Calculated properties

Experiment gives La2NiO4 (phase not stated) an ordered moment of 1.68 μB (for Ni, neutron diffraction). When HTT La2NiO4 is calculated with optB86b-vdW, the N(E) within ~0.2 eV of EF is 0.424 states/eV per atom, the spin polarization near the Fermi level is -62.05 % and the largest on-site spin moment is 0.583 Bohr magnetons.

We ran DFT (PBE) on Li4AgInSn2 in R-3m and found that its N(E) within ~0.2 eV of EF is 0.334 states/eV per atom.

In experiments on unstrained Mn3SnC (cubic antiperovskite, Pm-3m), the ordered moment is 2.4 μB (powder, for Mn, neutron diffraction). When Mn3SnC in Pm-3m (biaxially strained by -1% in the (001) plane) is calculated with DFT (PBE), the N(E) within ~0.2 eV of EF is 0.760 states/eV per atom, the spin polarization near the Fermi level is -37.59 %, the largest on-site spin moment is 1.109 Bohr magnetons, the elastic strain energy is 3.565 meV/atom and the mean in-plane stress σ∥ (positive = tensile) is -4.853 GPa.

When Sc2TlP3 in P-6m2 (at p = 5 GPa) is calculated with LDA (VWN) (remark: doubtful), the N(E) within ~0.2 eV of EF is 0.288 states/eV per atom.

We ran DFT (PBEsol) on CaF2-type cobalt disilicide (biaxially strained by +1.6% in the (001) plane) and found that its N(E) within ~0.2 eV of EF is 0.347 states/eV per atom, its mean magnitude of the group velocity on the Fermi surface is 7.354 10⁵ m/s, its elastic strain energy is 4.640 meV/atom and its mean in-plane stress σ∥ (positive = tensile) is 3.730 GPa.

When TaSnPtS6 in P3m1 (at p = 1 GPa) is calculated with DFT-LDA, the N(E) within ~0.2 eV of EF is 0.230 states/eV per atom.

When A15 Zr3Au in Pm-3n is calculated with r2SCAN meta-GGA, the N(E) within ~0.2 eV of EF is 0.905 states/eV per atom.

We ran LDA+U on a two-dimensional (2D) nanosheet of titanium oxybromide and found that its N(E) within ~0.2 eV of EF is 0.514 states/eV per atom.

We ran DFT (PBE) on Ti3MoSi3Ge in Pm (+3% biaxial strain in the (001) plane, other dimensions held) and found that its N(E) within ~0.2 eV of EF is 0.714 states/eV per atom, its elastic strain energy is 28.62 meV/atom and its mean in-plane stress σ∥ (positive = tensile) is 9.415 GPa.

When MgPtO2 in R-3m is calculated with DFT (PBE), the N(E) within ~0.2 eV of EF is 0.827 states/eV per atom and the mean magnitude of the group velocity on the Fermi surface is 2.432 10⁵ m/s.

When GeGa2S4 in R-3m is calculated with rev-vdW-DF2, the N(E) within ~0.2 eV of EF is 0.144 states/eV per atom.

When WVSe2Te2 in P-6m2 is calculated with rev-vdW-DF2, the N(E) within ~0.2 eV of EF is 0.332 states/eV per atom, the spin polarization near the Fermi level is -20.05 % and the largest on-site spin moment is 0.803 Bohr magnetons.

When CdZn2As2 in P-42m is calculated with DFT (PBEsol) (remark: doubtful), the N(E) within ~0.2 eV of EF is 0.167 states/eV per atom.

When TiCo2Al in P4/mmm is calculated with r2SCAN meta-GGA, the N(E) within ~0.2 eV of EF is 0.303 states/eV per atom, the mean magnitude of the group velocity on the Fermi surface is 4.403 10⁵ m/s, the spin polarization near the Fermi level is 94.66 %, the G_VRH is 111.8 GPa, the VRH Young's modulus is 277.1 GPa and the stiffness matrix element C11 is 337.3 GPa.

When ThGa2 in P6/mmm (biaxially strained by +1.5% in the (0001) plane) is calculated with r2SCAN meta-GGA, the N(E) within ~0.2 eV of EF is 0.222 states/eV per atom, the elastic strain energy is 5.417 meV/atom and the mean in-plane stress σ∥ (positive = tensile) is 2.623 GPa.

When WSnSeTe3 in P3m1 (in the unit cell of WReSeTe3) is calculated with PBE+D3(BJ), the N(E) within ~0.2 eV of EF is 0.408 states/eV per atom.

When SrPbGe2O6 in P4/mmm is calculated with DFT (PBE) (remark: doubtful), the N(E) within ~0.2 eV of EF is 0.011 states/eV per atom.

When WMoGeSi3 in Cm (+4.5% [100] uniaxial strain) is calculated with PW91, the N(E) within ~0.2 eV of EF is 0.179 states/eV per atom.

When titanium disulfide in P-3m1 is calculated with r²SCAN+rVV10, the N(E) within ~0.2 eV of EF is 0.108 states/eV per atom.

When Nb2C in P-3m1 (+1.6% biaxial strain in the (0001) plane) is calculated with DFT (PBE), the N(E) within ~0.2 eV of EF is 0.493 states/eV per atom, the elastic strain energy is 10.18 meV/atom and the mean in-plane stress σ∥ (positive = tensile) is 7.089 GPa.

Experimentally, ScAl3 (Pm-3m) has a shear modulus of 68 GPa and a Young's modulus of 166 GPa (L1_2, 298 K). We ran vdW-DF-cx on L12 scandium trialuminide and found that its N(E) within ~0.2 eV of EF is 0.320 states/eV per atom, its mean magnitude of the group velocity on the Fermi surface is 7.429 10⁵ m/s, its G_VRH is 71.02 GPa, its VRH Young's modulus is 167.9 GPa, its stiffness matrix element C11 is 179.0 GPa and its stiffness matrix element C12 is 42.70 GPa.

We ran SCAN on AuSbPI in P3m1 and found that its N(E) within ~0.2 eV of EF is 0.485 states/eV per atom.

When Ti2SiGe in P-6m2 (-2.4% equibiaxial strain in (0001), other strain components zero) is calculated with DFT (PBEsol) (remark: doubtful), the N(E) within ~0.2 eV of EF is 0.532 states/eV per atom.

When Sr2BiNbO6 in P4/mmm is calculated with revTPSS, the N(E) within ~0.2 eV of EF is 0.130 states/eV per atom.

When Pt3Cu3Al2 in R-3m is calculated with r2SCAN meta-GGA, the N(E) within ~0.2 eV of EF is 0.297 states/eV per atom.

We ran GFN1-xTB (tight binding) on ZrPt2Se6 in P-3m1 (biaxially strained by -1.2% in the (0001) plane) (remark: doubtful: it relaxed to a cell whose proportions differ from the given one's by over 8%) and found that its N(E) within ~0.2 eV of EF is 0.772 states/eV per atom, its elastic strain energy is 1.864 meV/atom and its mean in-plane stress σ∥ (positive = tensile) is -1.324 GPa.

We ran revTPSS on Cd6As3Bi in R-3m and found that its N(E) within ~0.2 eV of EF is 0.377 states/eV per atom.

When Al2InGaSe6 in P-3m1 is calculated with DFT (PBE), the N(E) within ~0.2 eV of EF is 0.420 states/eV per atom.

We ran RPBE on NbTaC in R3m and found that its N(E) within ~0.2 eV of EF is 0.677 states/eV per atom and its mean magnitude of the group velocity on the Fermi surface is 3.541 10⁵ m/s.

When TaW2 in Fmmm is calculated with PW91, the N(E) within ~0.2 eV of EF is 0.443 states/eV per atom and the mean magnitude of the group velocity on the Fermi surface is 7.901 10⁵ m/s.

When TaPt3 in Pmmn (biaxially strained by -3% in the (001) plane) is calculated with DFT (PBEsol), the N(E) within ~0.2 eV of EF is 0.563 states/eV per atom, the elastic strain energy is 46.07 meV/atom and the mean in-plane stress σ∥ (positive = tensile) is -16.46 GPa.

We ran WC on Ti3WIrCu5 in Amm2 (at p = 2 GPa) and found that its N(E) within ~0.2 eV of EF is 0.702 states/eV per atom.